DFT results

crystal & symmetry & system & measured & method & result \\
\hline
SiP & P-3m1 & - & SiP (Cmc21): volume = 20.64 Å³/atom (293 K, diffraction) & r2SCAN+D3(BJ) & mean atomic volume 20.4 Å3/atom \\
ordered CuLuS₀.₅Te₁.₅ & C2 & - & - & DFT-PBEsol & lowest zone-center optical phonon frequency (negative if imaginary) 58.17 cm^-1 \\
ZnPdLuYO₆ & R3 & - & - & WC & ΔE_mix vs. R3̄ Y₂PdZnO₆ and R3̄ Lu₂PdZnO₆ 0.576 meV/atom \\
Sb4S4I3Cl & Cm & - & - & rVV10 & lowest zone-center optical phonon frequency (negative if imaginary) 21.99 cm^-1 \\
Lu2O2Se & P-3m1 & on the lattice of Y2O2Se & - & DFT-HSE06 & calculated E_g^dir 2.872 eV \\
CoNi2Ga & P4/mmm & -2% uniaxial strain along [001] & - & rVV10 & D(E) averaged from about 0.2 eV below to about 0.2 eV above E_F 1.158 states/eV per atom; Fermi-surface average of v_F 1.903 10⁵ m/s; spin polarisation in the vicinity of the Fermi level -76.32 %; maximum local spin moment 1.319 μ_B; total energy per atom referenced to zero strain 1.711 meV/atom; axial stress under uniaxial loading (tensile positive) -2.218 GPa \\
Na₆K₃AsP₂ & Immm & - & - & PET-OMat-S (machine-learned potential) & mean atomic volume 24.6 Å3/atom \\
Pd₃VTi₄ & P4/mmm & - & - & PET-MAD-S 1.6 (machine-learned potential) & lowest zone-center optical phonon frequency (negative if imaginary) 63.32 cm^-1 \\
LaNaSe₂ & R3̄m & - & - & DFT-PBEsol & mean atomic volume 27.7 Å3/atom \\
Al₅NiRu₄ & P4/mmm & - & - & DFT-PBEsol & formation energy per atom -0.66 eV/atom \\
NbCuNi6 & Cmmm & at 4 GPa & - & BEEF-vdW & mean atomic volume 11.7 Å3/atom \\
Ni₂FeTe₄ & C2/m & at 2.5 GPa & - & DFT-PBEsol & lowest zone-center optical phonon frequency (negative if imaginary) 57.55 cm^-1 \\